Simulation summary

Crystal & Space group & Case & Theory & Remark & Result & observed \\
\hline
PbSiGe$_{2}$ & P-4m2, No. 115 & - & DFT (PBEsol) & - & lattice parameter a 4.144 Å; unit cell dimension c 6.012 Å & - \\
rutile HfO2 & P42/mnm & (001) surface, 4.8 Å film & DFT (PBEsol) & - & calculated min. direct gap 2.527 eV & bulk HfO2 (monoclinic, P21/c): smallest direct gap = 5.61 eV (powder, 300 K, diffuse reflectance) \\
AgCuAl6 & Pmmm & Ni substituting for Cu, 1 in 4 & vdW-DF & doubtful & DOS within ~0.4 eV of E$_{F}$ 0.321 states/eV per atom & - \\
MgCd$_{3}$Se$_{2}$Te$_{2}$ & Pm, No. 6 & neutral Te$_{\mathrm{i}}$ center, 32-atom supercell, referenced to the pure elements & DFT (PBE) & doubtful: it includes the strain energy of another functional's geometry & ΔE$_{f}$ 1.9 eV & - \\
Ti$_{6}$CN$_{5}$ & P2/m, No. 10 & - & SCAN & doubtful: it includes the strain energy of another functional's geometry & ΔE$_{f}$ -1.9 eV atom⁻¹ & - \\
MgFe2O3 & I4/mmm & (001) surface, 19.3 Å film & PET-OMat-S (machine-learned potential) & - & specific surface energy 0.6 J/m^2 & - \\
Cd$_{3}$Hg$_{3}$S$_{3}$TeSe$_{2}$ & P31m, No. 157 & - & PET-OMAD-S (machine-learned potential) & - & ΔE$_{f}$ -0.3 eV atom⁻¹ & - \\
B$_{4}$P$_{3}$N & P-43m, No. 215 & - & DFT (PBE) & - & m$_{h}$* (harmonic average over directions) 0.281 m_e; Voigt–Reuss–Hill shear modulus 182.2 GPa; polycrystalline Young's modulus (Hill) 412.3 GPa; maximum zone-centre vibrational frequency of the computational cell 861.4 1/cm; mixing enthalpy with respect to F-43m BN and F-43m BP 341.8 meV/atom & - \\
HfZrGeTiO$_{8}$ & I-4, No. 82 & Nb$_{\mathrm{Hf}}$ center, 1 in every 4 substituted & DFT (r2SCAN) & - & calculated width of the largest electronic gap close to E$_{F}$ 2.894 eV; calculated electronic gap between occupied and empty levels 0.661 eV & - \\
Ru$_{2}$GaAl & P4/mmm, No. 123 & (110) slab, t$_{film}$ = 8.4 Å & DFT (PBEsol) & - & specific surface energy 2.3 J/m^2 & - \\
BeCo & Pm-3m, No. 221 & Cu$_{\mathrm{Be}}$ center, 1 in every 16 substituted & SevenNet-0 (machine-learned potential) & - & substitution energy E$_{sub}$ 1.6 eV & - \\
TiHfCN & P4/mmm & - & DFT (PBE) & without LO-TO splitting & highest-frequency Γ mode without LO–TO splitting 598 1/cm & - \\